MnRu6Ta5 (space group Immm) by r2SCAN → shortest Ta–Ru bond length 2.68 Å, shortest Mn–Ru bond length 2.72 Å
F3InSn (space group Cmcm) by r²SCAN + spin-orbit coupling → energy separation of the spin-split valence bands 0.00 meV, spin-splitting parameter α of the valence band 0.00 eV Å, magnitude of the conduction-band spin splitting 0.00 meV, conduction-band spin-splitting coefficient α 0.00 eV Å
UOI3 (space group C2/m) by r²SCAN+rVV10 → shortest U–O bond length 2.19 Å, shortest U–I bond length 2.88 Å
Cm3AsS2 (space group Immm) by r2SCAN → net magnetic moment 0.00 μB per formula unit
BiHg2Rb2 (space group Immm) by r²SCAN+rVV10 → number of 6p electrons per bismuth atom in filled states 4.4, EF-referenced center of mass of the occupied Bi 6p partial DOS -1.72 eV
La2AsH3 (space group C2/m) by r2SCAN → volume per atom 17.2 Å³/atom
BaLa2O5V (space group Immm) by r²SCAN+U → volume per atom 15.7 Å³/atom
C2H2AgN7O4 (space group P2_12_12_1) by r²SCAN+rVV10 shifted to the HSE06 gap → refractive index at 589 nm for light polarized along a 1.89, refractive index along the b axis at 589 nm 2.06, nc(589 nm) 1.78
C2DyMo (space group Pnma) by r2SCAN → formation energy per atom -0.39 eV/atom
AgO8W2Y (space group P-1) by r2SCAN → bulk modulus 77.5 GPa
CdCs2F6Na (space group Fm-3m) by r2SCAN → Fermi-level density of states 0.64 per eV per atom
ScAuGe (space group P-62m) by r2SCAN → volume per atom 18.2 Å³/atom [measured: ScAuGe (P63mc): volume 18.34 Å³/atom (diffraction)]
alpha-cristobalite GeO2 (space group P41212) by r2SCAN → bulk-to-shear modulus ratio 0.80, longitudinal acoustic velocity 3.73 km s⁻¹, sound velocity vT (shear mode) 2.55 km s⁻¹, vm 2.78 km s⁻¹, Debye temp. 338 K, κL,min 0.82 W/(m K) [measured: GeO2 (amorphous): longitudinal speed of sound 3.61 km/s (290 K); GeO2 (rutile, P42/mnm): transverse speed of sound 4.9 km/s (298 K); GeO2 (tetragonal, P42/mnm): Debye temperature 870 K]
Ca2AgZn4Si3 (space group P-4m2) by r2SCAN → wavelength at the reflectance minimum 660 nm, R_min at the reflectivity dip 42 %
Au2Mn3Pd3 (space group Pmmm) by r2SCAN → formation energy per atom -0.43 eV/atom
Bi2CaO8Te (space group Cmmm) by r2SCAN → wavelength at the reflectance minimum 730 nm, R_min at the reflectivity dip 10 %